Task: estimate the B1WC result for Ag2CdGeS2Se2 (space group Fmm2).
Answer: calculated direct band gap 1.103 eV

Task: estimate the HSE06 result for CaAu2GeS2Se2 (space group C2).
Answer: calculated direct band gap 2.261 eV

Q: What does HSE06 give for TiAuAl (space group F-43m) (with the lattice vectors of HfAuAl)?
A: The calculated direct band gap is 1.160 eV.

Q: What does PBE0 give for Ta2O5 (space group Pmmn) (external pressure of 20 GPa)?
A: The calculated direct band gap is 5.024 eV.
In the lab, Ta2O5 (Amm2) at ambient pressure shows a band gap of 4.0 eV (powder, diffuse reflectance).